Simulation summary

We ran r2SCAN-L on Pb<sub>2</sub>SeTe [Cm] and found that its strong optical absorption onset E<sub>onset</sub> at 10 μm⁻¹ is 1.560 eV, its reflectivity at 589 nm is 54.01 %, its index of refraction at 589 nm is 5.450, its optical extinction coefficient at a wavelength of 589 nm is 2.409, its index of refraction at 193 nm is 0.758 and its optical extinction coefficient at a wavelength of 193 nm is 1.601.
We ran PBEsol on K<sub>2</sub>H<sub>4</sub>CoSe<sub>2</sub>O<sub>10</sub> [P-1] (fixed K<sub>2</sub>H<sub>4</sub>CoS<sub>2</sub>O<sub>10</sub> cell) and found that its strong optical absorption onset E<sub>onset</sub> at 10 μm⁻¹ is 4.601 eV, its reflectivity at 589 nm is 11.51 %, its index of refraction at 589 nm is 2.015, its optical extinction coefficient at a wavelength of 589 nm is 0.132, its index of refraction at 193 nm is 1.723 and its optical extinction coefficient at a wavelength of 193 nm is 0.579.
We ran mBJ on Pb2ZrTiO6 [P4/mmm] and found that its strong optical absorption onset E<sub>onset</sub> at 10 μm⁻¹ is 3.806 eV, its reflectivity at 589 nm is 18.88 %, its index of refraction at 589 nm is 2.536, its optical extinction coefficient at a wavelength of 589 nm is 0.000, its index of refraction at 193 nm is 2.498 and its optical extinction coefficient at a wavelength of 193 nm is 1.538. Experimentally, PbZr0.5Ti0.5O3 (alloy, P4mm) has a refractive index of 2.54 (film, ellipsometry at 633 nm).
When HgTe [P3<sub>2</sub>21] (-3.6% strain along [0001], no Poisson relaxation) is calculated with r2SCAN, the strong optical absorption onset E<sub>onset</sub> at 10 μm⁻¹ is 1.853 eV, the reflectivity at 589 nm is 52.95 %, the index of refraction at 589 nm is 5.477, the optical extinction coefficient at a wavelength of 589 nm is 2.149, the index of refraction at 193 nm is 1.108 and the optical extinction coefficient at a wavelength of 193 nm is 1.591. In experiments on unstrained HgTe (F-43m), the refractive index is 3.7.
When BiSeBr [P3m1] is calculated with OFR2, the strong optical absorption onset E<sub>onset</sub> at 10 μm⁻¹ is 2.356 eV, the reflectivity at 589 nm is 34.23 %, the index of refraction at 589 nm is 3.793, the optical extinction coefficient at a wavelength of 589 nm is 0.307, the index of refraction at 193 nm is 0.625 and the optical extinction coefficient at a wavelength of 193 nm is 1.474.
We ran PBEsol on Ag<sub>2</sub>CdSiSe<sub>4</sub> [Pmn2<sub>1</sub>] and found that its strong optical absorption onset E<sub>onset</sub> at 10 μm⁻¹ is 2.245 eV, its reflectivity at 589 nm is 29.01 %, its index of refraction at 589 nm is 3.289, its optical extinction coefficient at a wavelength of 589 nm is 0.368, its index of refraction at 193 nm is 1.902 and its optical extinction coefficient at a wavelength of 193 nm is 1.893.
When Bi2S3 [P-421c] is calculated with HSE06, the strong optical absorption onset E<sub>onset</sub> at 10 μm⁻¹ is 2.619 eV, the reflectivity at 589 nm is 31.26 %, the index of refraction at 589 nm is 3.536, the optical extinction coefficient at a wavelength of 589 nm is 0.027, the index of refraction at 193 nm is 1.331 and the optical extinction coefficient at a wavelength of 193 nm is 2.287.
We ran r2SCAN+D3(BJ) on Xe [Im-3m] (P = 0.5 GPa) and found that its strong optical absorption onset E<sub>onset</sub> at 10 μm⁻¹ is 7.777 eV, its reflectivity at 589 nm is 5.373 %, its index of refraction at 589 nm is 1.603, its optical extinction coefficient at a wavelength of 589 nm is 0.000, its index of refraction at 193 nm is 1.873 and its optical extinction coefficient at a wavelength of 193 nm is 0.000. As measured, Xe (solid, Fm-3m) at ambient pressure has a refractive index of 1.49 (40 K).
When Sn<sub>3</sub>HfS<sub>3</sub>Se<sub>5</sub> [P3m1] (+2% (0001) biaxial strain, out-of-plane dimension fixed) is calculated with r2SCAN+rVV10, the strong optical absorption onset E<sub>onset</sub> at 10 μm⁻¹ is 2.048 eV, the reflectivity at 589 nm is 32.34 %, the index of refraction at 589 nm is 3.550, the optical extinction coefficient at a wavelength of 589 nm is 0.533, the index of refraction at 193 nm is 2.046 and the optical extinction coefficient at a wavelength of 193 nm is 2.420.
When Al<sub>2</sub>S<sub>3</sub> [Pna2<sub>1</sub>] is calculated with HSE06, the strong optical absorption onset E<sub>onset</sub> at 10 μm⁻¹ is 4.181 eV, the reflectivity at 589 nm is 18.85 %, the index of refraction at 589 nm is 2.535, the optical extinction coefficient at a wavelength of 589 nm is 0.000, the index of refraction at 193 nm is 3.252 and the optical extinction coefficient at a wavelength of 193 nm is 1.485.
When SNF [P-42<sub>1</sub>c] is calculated with GW (G0W0@r2SCAN), the strong optical absorption onset E<sub>onset</sub> at 10 μm⁻¹ is 6.610 eV, the reflectivity at 589 nm is 7.775 %, the index of refraction at 589 nm is 1.773, the optical extinction coefficient at a wavelength of 589 nm is 0.000, the index of refraction at 193 nm is 2.326 and the optical extinction coefficient at a wavelength of 193 nm is 0.066.
We ran SCAN+rVV10 on Cs<sub>2</sub>LaYO<sub>4</sub> [P2/m] and found that its strong optical absorption onset E<sub>onset</sub> at 10 μm⁻¹ is 5.094 eV, its reflectivity at 589 nm is 11.58 %, its index of refraction at 589 nm is 2.032, its optical extinction coefficient at a wavelength of 589 nm is 0.000, its index of refraction at 193 nm is 2.502 and its optical extinction coefficient at a wavelength of 193 nm is 0.749.
We ran r2SCAN on CdZnTe<sub>2</sub> [P-4m2] (+3% strain along [110], no Poisson relaxation) and found that its strong optical absorption onset E<sub>onset</sub> at 10 μm⁻¹ is 2.507 eV, its reflectivity at 589 nm is 27.71 %, its index of refraction at 589 nm is 3.200, its optical extinction coefficient at a wavelength of 589 nm is 0.257, its index of refraction at 193 nm is 1.542 and its optical extinction coefficient at a wavelength of 193 nm is 2.340.
We ran r2SCAN on K<sub>2</sub>PbSnGeS<sub>4</sub> [Cm] (fixed K<sub>2</sub>PbSnGeSe<sub>4</sub> cell) and found that its strong optical absorption onset E<sub>onset</sub> at 10 μm⁻¹ is 1.694 eV, its reflectivity at 589 nm is 26.03 %, its index of refraction at 589 nm is 2.862, its optical extinction coefficient at a wavelength of 589 nm is 0.750, its index of refraction at 193 nm is 1.223 and its optical extinction coefficient at a wavelength of 193 nm is 1.733.
We ran r2SCAN+D3(BJ) on MgAl2O4 spinel [Fd-3m] (remark: doubtful: the k-mesh, or the interpolation on it, may be too coarse) and found that its strong optical absorption onset E<sub>onset</sub> at 10 μm⁻¹ is 6.601 eV.
When YWAs<sub>3</sub> [P2<sub>1</sub>/m] ((001) biaxial strain, ε = -1%) is calculated with MVS, the strong optical absorption onset E<sub>onset</sub> at 10 μm⁻¹ is 0.691 eV, the reflectivity at 589 nm is 38.97 %, the index of refraction at 589 nm is 2.693, the optical extinction coefficient at a wavelength of 589 nm is 2.003, the index of refraction at 193 nm is 1.637 and the optical extinction coefficient at a wavelength of 193 nm is 1.613.
We ran SCAN0 on Cd3Zn3Se5Te [P3m1] and found that its strong optical absorption onset E<sub>onset</sub> at 10 μm⁻¹ is 3.909 eV, its reflectivity at 589 nm is 18.20 %, its index of refraction at 589 nm is 2.488, its optical extinction coefficient at a wavelength of 589 nm is 0.001, its index of refraction at 193 nm is 2.673 and its optical extinction coefficient at a wavelength of 193 nm is 1.762.
When GaAlSbAs [Pmm2] is calculated with HSEsol, the strong optical absorption onset E<sub>onset</sub> at 10 μm⁻¹ is 2.173 eV, the reflectivity at 589 nm is 35.59 %, the index of refraction at 589 nm is 3.916, the optical extinction coefficient at a wavelength of 589 nm is 0.393, the index of refraction at 193 nm is 1.190 and the optical extinction coefficient at a wavelength of 193 nm is 2.666.
We ran r2SCAN on Ag<sub>2</sub>HgPbS<sub>2</sub>Te<sub>2</sub> [Aem2] (fixed Ag<sub>2</sub>HgGeS<sub>2</sub>Te<sub>2</sub> cell) and found that its strong optical absorption onset E<sub>onset</sub> at 10 μm⁻¹ is 0.708 eV, its reflectivity at 589 nm is 28.36 %, its index of refraction at 589 nm is 2.736, its optical extinction coefficient at a wavelength of 589 nm is 1.148, its index of refraction at 193 nm is 1.755 and its optical extinction coefficient at a wavelength of 193 nm is 1.907.
When chalcopyrite CuInS<sub>2</sub> (uniaxial strain ε = +3% along [100]) is calculated with r2SCAN, the strong optical absorption onset E<sub>onset</sub> at 10 μm⁻¹ is 1.926 eV, the reflectivity at 589 nm is 29.69 %, the index of refraction at 589 nm is 3.171, the optical extinction coefficient at a wavelength of 589 nm is 0.802, the index of refraction at 193 nm is 2.304 and the optical extinction coefficient at a wavelength of 193 nm is 1.810. In experiments on unstrained CuInS2 (chalcopyrite, I-42d), the refractive index is 2.6.
When CaBi2ZrO6 [R3] is calculated with HSE06, the strong optical absorption onset E<sub>onset</sub> at 10 μm⁻¹ is 4.444 eV, the reflectivity at 589 nm is 15.36 %, the index of refraction at 589 nm is 2.289, the optical extinction coefficient at a wavelength of 589 nm is 0.000, the index of refraction at 193 nm is 2.576 and the optical extinction coefficient at a wavelength of 193 nm is 1.636.
We ran TM on HfZr3S6Se2 [P3m1] and found that its strong optical absorption onset E<sub>onset</sub> at 10 μm⁻¹ is 1.551 eV, its reflectivity at 589 nm is 33.88 %, its index of refraction at 589 nm is 3.466, its optical extinction coefficient at a wavelength of 589 nm is 1.013, its index of refraction at 193 nm is 1.945 and its optical extinction coefficient at a wavelength of 193 nm is 2.010.
We ran rev-vdW-DF2 on Se [P-1] (P = 1 GPa) and found that its strong optical absorption onset E<sub>onset</sub> at 10 μm⁻¹ is 1.294 eV, its reflectivity at 589 nm is 39.74 %, its index of refraction at 589 nm is 3.600, its optical extinction coefficient at a wavelength of 589 nm is 1.653, its index of refraction at 193 nm is 1.781 and its optical extinction coefficient at a wavelength of 193 nm is 1.287. When Se (amorphous, glassy) at ambient pressure is measured, the refractive index is 2.87 (at 630 nm).
We ran r2SCAN on BeZnSi<sub>2</sub>As<sub>4</sub> [I-42m] and found that its strong optical absorption onset E<sub>onset</sub> at 10 μm⁻¹ is 2.329 eV, its reflectivity at 589 nm is 32.66 %, its index of refraction at 589 nm is 3.634, its optical extinction coefficient at a wavelength of 589 nm is 0.330, its index of refraction at 193 nm is 1.610 and its optical extinction coefficient at a wavelength of 193 nm is 2.767.
We ran rev-vdW-DF2 on MoS<sub>2</sub> [P-6m2] and found that its strong optical absorption onset E<sub>onset</sub> at 10 μm⁻¹ is 1.888 eV, its reflectivity at 589 nm is 42.45 %, its index of refraction at 589 nm is 4.644, its index of refraction at 193 nm is 1.432 and its optical extinction coefficient at a wavelength of 193 nm is 2.199. As measured, MoS2 (molybdenite, P63/mmc) has a refractive index of 4.7 (at 589.3 nm).
We ran r2SCAN on La<sub>4</sub>GeZrO<sub>10</sub> [Amm2] (fixed La<sub>4</sub>HfZrO<sub>10</sub> cell) and found that its strong optical absorption onset E<sub>onset</sub> at 10 μm⁻¹ is 4.684 eV, its reflectivity at 589 nm is 11.73 %, its index of refraction at 589 nm is 2.042, its optical extinction coefficient at a wavelength of 589 nm is 0.000, its index of refraction at 193 nm is 2.313 and its optical extinction coefficient at a wavelength of 193 nm is 1.051.
When NaYSSe [R3m] is calculated with PBEsol, the strong optical absorption onset E<sub>onset</sub> at 10 μm⁻¹ is 2.797 eV, the reflectivity at 589 nm is 23.27 %, the index of refraction at 589 nm is 2.864, the optical extinction coefficient at a wavelength of 589 nm is 0.000, the index of refraction at 193 nm is 2.303 and the optical extinction coefficient at a wavelength of 193 nm is 1.997.
We ran r2SCANh on RbKCdO2 [I4mm] (-3% biaxial strain in the (001) plane) and found that its strong optical absorption onset E<sub>onset</sub> at 10 μm⁻¹ is 3.870 eV, its reflectivity at 589 nm is 9.546 %, its index of refraction at 589 nm is 1.894, its optical extinction coefficient at a wavelength of 589 nm is 0.000, its index of refraction at 193 nm is 1.675 and its optical extinction coefficient at a wavelength of 193 nm is 1.308.
We ran HSE06 on Ge<sub>2</sub>TeS<sub>3</sub> [C2] (uniaxial strain ε = +0.5% along [010]) and found that its strong optical absorption onset E<sub>onset</sub> at 10 μm⁻¹ is 3.208 eV, its reflectivity at 589 nm is 19.63 %, its index of refraction at 589 nm is 2.591, its optical extinction coefficient at a wavelength of 589 nm is 0.000, its index of refraction at 193 nm is 2.033 and its optical extinction coefficient at a wavelength of 193 nm is 1.763.
When BaLi<sub>4</sub>Sb<sub>2</sub> [R-3m] (strained +6.75% in shear between [0001] and [11-20]) is calculated with PBEsol, the strong optical absorption onset E<sub>onset</sub> at 10 μm⁻¹ is 1.476 eV, the reflectivity at 589 nm is 38.87 %, the index of refraction at 589 nm is 3.752, the optical extinction coefficient at a wavelength of 589 nm is 1.404, the index of refraction at 193 nm is 0.821 and the optical extinction coefficient at a wavelength of 193 nm is 1.795.
We ran PBEsol on Sr<sub>2</sub>HfPtO<sub>6</sub> [Fm-3m] and found that its strong optical absorption onset E<sub>onset</sub> at 10 μm⁻¹ is 4.018 eV, its reflectivity at 589 nm is 16.67 %, its index of refraction at 589 nm is 2.380, its optical extinction coefficient at a wavelength of 589 nm is 0.006, its index of refraction at 193 nm is 2.601 and its optical extinction coefficient at a wavelength of 193 nm is 1.727.
We ran HSE06+D3(BJ) on MgAl<sub>2</sub>SiO<sub>6</sub> [P-3m1] and found that its strong optical absorption onset E<sub>onset</sub> at 10 μm⁻¹ is 7.635 eV, its reflectivity at 589 nm is 6.294 %, its index of refraction at 589 nm is 1.670, its optical extinction coefficient at a wavelength of 589 nm is 0.000, its index of refraction at 193 nm is 1.839 and its optical extinction coefficient at a wavelength of 193 nm is 0.070.